Simulation summary

* triclinic La<sub>4</sub>BiSbAsTe [P-1]: PBEsol N(E) within ~0.4 eV of E<sub>F</sub> 0.343 states/eV per atom, energy of mixing ΔE<sub>mix</sub> (reference states: La<sub>4</sub>BiAs<sub>2</sub>Te and La<sub>4</sub>BiSb<sub>2</sub>Te, both in space group P-1) -4.183 meV/atom
* tetragonal ZnAl<sub>2</sub>Se<sub>4</sub> [I-42m], (101) surface plane, 14.6 Å thick: vdW-DF2 calculated smallest valence-to-conduction band gap at the same k-point 1.875 eV; vs expt.: bulk ZnAl2Se4 (I-4): band gap = 3.5 eV (single crystal, 298 K)
* rhombohedral Ta<sub>3</sub>TiC<sub>4</sub> [R-3m], (11-20) surface plane, 4.7 Å thick: r2SCAN electron work function 4.04 eV
* orthorhombic Mg<sub>3</sub>Ga<sub>13</sub> [Amm2], Al at the Ga position (Al<sub>Ga</sub>) (site 3 of 7), 1-in-26 replacement: HSE06 N(E) within ~0.4 eV of E<sub>F</sub> 0.325 states/eV per atom
* Ba4BiTeO [P21/m], neutral Ba vacancy (14-fold site), 28-atom cell, from the pure elements: PBEsol defect formation enthalpy ΔH<sub>f</sub> 0.18 eV
* monoclinic Ta<sub>2</sub>Nb<sub>4</sub>MoW<sub>5</sub> [Cm]: PET-MAD-S 1.6 (machine-learned potential) heat of formation -0.05 eV/atom
* HfTaS3Se, substitutional niobium impurity at the tantalum site (Nb_Ta) in a sheet, substituted fraction x = 1/6: HSE06 (remark: doubtful: it includes the strain energy of another functional's geometry) substitution energy -0.25 eV
* hexagonal YCuSi [P6<sub>3</sub>/mmc], Al at the Si position (Al<sub>Si</sub>), 1-in-8 replacement: optPBE-vdW (remark: doubtful: it includes the strain energy of another functional's geometry) substitution energy 0.82 eV
* triclinic ZnFePO<sub>5</sub> [P-1], As at the P position (As<sub>P</sub>), 1-in-4 replacement: LDA total magnetic moment per cell 0.001 Bohr magnetons, largest atomic spin magnetic moment 3.909 Bohr magnetons
* cubic Ba<sub>2</sub>P [Fd-3m], (001) surface plane, 6.6 Å thick: PBEsol surface energy 0.32 J/m²
* Cd2OS [P3m1], neutral O vacancy, 36-atom cell, from the pure elements: r2SCAN defect formation enthalpy ΔH<sub>f</sub> 2.72 eV
* monoclinic Y<sub>4</sub>N<sub>2</sub>STe<sub>2</sub> [C2/m]: MS1 calculated electronic band gap 1.17 eV
* NbO2 [Cmcm]: PBEsol V/N 13.3 Å³/atom; vs expt.: NbO2 (I41/a): volume = 11.72 Å³/atom (diffraction)
* ZrRhNiIn [F-43m], neutral Rh vacancy, 32-atom cell: optB88-vdW N(E) within ~0.4 eV of E<sub>F</sub> 0.766 states/eV per atom
* monoclinic Li<sub>5</sub>AgV<sub>2</sub>S<sub>6</sub>Se<sub>2</sub> [Cm]: LDA m<sub>e</sub>* 2.09 m_e
* Ga2Al3As2Sb3 [R3m], (11-20) surface, 6.3 Å film: r2SCAN ionization potential 5.20 eV
* orthorhombic Sc<sub>6</sub>CoAg<sub>2</sub> [Amm2]: r2SCAN lattice parameter a 3.391 Å, unit-cell parameter b 14.21 Å, unit-cell parameter c 7.801 Å
* monoclinic LaHfNbN<sub>3</sub> [P2<sub>1</sub>/m]: PBEsol (remark: without LO-TO splitting) highest-frequency Γ mode without LO–TO splitting 615 cm^-1
* triclinic Sn<sub>2</sub>HgBi<sub>2</sub> [P-1], (001) surface plane, 11.5 Å thick: LDA N(E) within ~0.2 eV of E<sub>F</sub> 0.567 states/eV per atom
* fluorite-type PtSn2 [Fm-3m], Y substituting for Pt, 1 in 8: EV93 N(E) within ~0.4 eV of E<sub>F</sub> 0.389 states/eV per atom
* monoclinic AgCuAuI<sub>4</sub> [C2]: SevenNet-l3i5 (machine-learned potential) V/N 35.6 Å³/atom
* triclinic SrV<sub>2</sub>P<sub>4</sub>O<sub>14</sub> [P-1], As at the P position (As<sub>P</sub>) (site 1 of 2), 1-in-8 replacement: r2SCAN (remark: doubtful: it includes the strain energy of another functional's geometry) substitution energy 3.88 eV
* rhombohedral MgLa<sub>2</sub>GeO<sub>6</sub> [R-3], C at the O position (C<sub>O</sub>), x_C = 8.33%: r2SCAN total magnetic moment per cell 2 Bohr magnetons, largest atomic spin magnetic moment 1.040 Bohr magnetons
* trigonal SrPt<sub>2</sub>B [P3<sub>2</sub>12], Cl at the B position (Cl<sub>B</sub>), 1-in-9 replacement: r2SCAN N(E) within ~0.4 eV of E<sub>F</sub> 0.300 states/eV per atom
* Ba2LiAgHfS5 [P-1]: mBEEF (remark: doubtful: it includes the strain energy of another functional's geometry) energy of mixing ΔE<sub>mix</sub> (reference states: Ba<sub>2</sub>Li<sub>2</sub>HfS<sub>5</sub> and Ba<sub>2</sub>Ag<sub>2</sub>HfS<sub>5</sub>, both in space group C2/m) -2.728 meV/atom
* Sn2GeSi3N8 [R3m], In substituting for Sn (6-fold site), 1 in 4: HSE12s calculated largest gap near E<sub>F</sub> 2.297 eV, calculated HOMO-LUMO energy gap ΔE<sub>HL</sub> 0.000 eV, total magnetic moment per cell 1 Bohr magnetons, largest atomic spin magnetic moment 0.178 Bohr magnetons
* triclinic Ga<sub>7</sub>N<sub>2</sub>P<sub>2</sub>As<sub>3</sub> [P1], neutral P-on-N antisite (P<sub>N</sub>) (site 1 of 2), pure-element reservoirs, 28-atom supercell: rMS-RPBEl (remark: doubtful: it includes the strain energy of another functional's geometry) defect formation enthalpy ΔH<sub>f</sub> -0.82 eV
* hexagonal BaNi<sub>2</sub>Si [P6<sub>3</sub>/mmc], (11-20) surface plane, 10.0 Å thick: r2SCAN+rVV10 electron work function 2.82 eV
* cubic TaCoCuAl [F-43m], (110) surface plane, 6.3 Å thick: WC (remark: doubtful: it includes the strain energy of another functional's geometry) surface energy 2.47 J/m²
* tetragonal YVO<sub>4</sub> [I4<sub>1</sub>/amd]: HSE06 D<sub>calc</sub> 4.260 g/cm3, nearest-neighbor distance averaged over all atoms 1.799 Å, lattice parameter a 7.120 Å, unit-cell parameter c 6.269 Å, mean Y–neighbor distance (8 nearest neighbors) 2.367 Å; vs expt.: density = 4.22 g/cm³ (298 K), a = 7.1, c = 6.28 Å (powder XRD)
* Ru2ZnO6 [P42/mnm], Mo substituting for Ru, 1 in 8: vdW-DF2 (remark: doubtful: the average over energy may be far from the value at the Fermi level itself, and can even change the other way) N(E) within ~0.4 eV of E<sub>F</sub> 0.554 states/eV per atom
* monoclinic KLaTi<sub>2</sub>O<sub>6</sub> [C2/m], neutral vacancy on the O sublattice (V<sub>O</sub>) (4-fold site), pure-element reservoirs, 30-atom supercell: r2SCAN defect formation enthalpy ΔH<sub>f</sub> 6.12 eV